Cs9Sb2I3 (P-3m1, No. 164) was studied in r2SCAN+rVV10, where its ΔHf equals -0.8 eV/atom.
ordered SrZr0.2Ti0.8O3 (R-3m, No. 166) was studied in r2SCAN+rVV10, where its ΔHf equals -3.5 eV/atom.
Sr3In2O5Br2 (I4/mmm, No. 139) was studied in r2SCAN+rVV10, where its ΔHf equals -2.4 eV/atom.
Within r²SCAN, AgBe2InTe4 (I-4) is found to have a ΔHf of -0.4 eV/atom.
TiPtAu (P4/nmm, No. 129) was studied in r²SCAN, where its ΔHf equals -0.8 eV/atom.
ScAl3O6 (R3) was studied in r²SCAN, where its ΔHf equals -3.4 eV/atom.
Within PBE, Cs2Ba2Au7Sn2 (R-3m, No. 166) is found to have a ΔHf of -0.5 eV/atom.
BaZr2TeS3 (I4/mmm, No. 139) was studied in r2SCAN+rVV10, where its ΔHf equals -1.9 eV/atom.
Within r²SCAN, La4N2S3 (Pnnm, No. 58) is found to have a ΔHf of -2.2 eV/atom.
Within r²SCAN, CeNiGa2 (Cmcm, No. 63) is found to have a ΔHf of -0.6 eV/atom.
Nd3Sc4Mg13 (P4mm, No. 99) was studied in r²SCAN, where its ΔHf equals -0.1 eV/atom.
Within r2SCAN+rVV10, LaAgOS (P4/nmm, No. 129) is found to have a ΔHf of -2.3 eV/atom.
Within r²SCAN, Y2Ag (Pnma) is found to have a ΔHf of -0.2 eV/atom.
Within r²SCAN, γ-CuI is found to have a ΔHf of -0.2 eV/atom. Experimentally, CuI (F-43m) has a formation enthalpy of -68 kJ/mol, or -0.352 eV/atom (cubic, 298 K).
Pd5Au2Bi (I4/mmm, No. 139) was studied in r2SCAN+rVV10, where its ΔHf equals -0.1 eV/atom.
Within r²SCAN, Lu2CuAgPb2 (P3m1, No. 156) is found to have a ΔHf of -0.4 eV/atom.
Within r²SCAN, epsilon-Cu3Sb is found to have a ΔHf of 0.1 eV/atom. Experiment gives Cu3Sb (phase not stated) a formation enthalpy of -2.5 kcal/mol (298 K).
CeHf2W6 (P-3m1, No. 164) (NSP calculation) was studied in PBE, where its ΔHf equals 0.0 eV/atom.
DyNiSb2 (P4/nmm) was studied in r²SCAN, where its ΔHf equals -0.8 eV/atom.
Within r²SCAN, Zr2Ni (Cmcm, No. 63) is found to have a ΔHf of -0.2 eV/atom. In experiments on Zr2Ni (I4/mcm), the formation enthalpy is -93.5 kJ/mol (by direct synthesis calorimetry).
YAcUO6 (P3m1, No. 156) was studied in r²SCAN, where its ΔHf equals -3.6 eV/atom.
Within r2SCAN+rVV10, AgAl5S8 (C2) is found to have a ΔHf of -1.1 eV/atom.
Within r2SCAN+rVV10, CaCd4Cl10 (R-3m, No. 166) is found to have a ΔHf of -1.7 eV/atom.
Na2Pd2Ag (Immm, No. 71) was studied in r²SCAN, where its ΔHf equals 0.0 eV/atom.
Sr3Sn4Se7 (C2, No. 5) was studied in r2SCAN+rVV10, where its ΔHf equals -1.3 eV/atom.
Rh3InC (Pm-3m, No. 221) was studied in r²SCAN, where its ΔHf equals -0.2 eV/atom.
Within r2SCAN+D4, YGeCl5 (C2/m, No. 12) is found to have a ΔHf of -1.9 eV/atom.
Within r²SCAN, GdPt3 (P63/mmc, No. 194) is found to have a ΔHf of -1.0 eV/atom.
CaBi2ZrO6 (P21/c, No. 14) was studied in r²SCAN, where its ΔHf equals -2.4 eV/atom.
Within r²SCAN, Zr2Al4C5 (R-3m, No. 166) is found to have a ΔHf of -0.5 eV/atom.
AgCrO4 (Cmcm, No. 63) was studied in r2SCAN+U, where its ΔHf equals -1.1 eV/atom.
Zr2AsS2 (R-3m) was studied in r2SCAN+rVV10, where its ΔHf equals -1.6 eV/atom.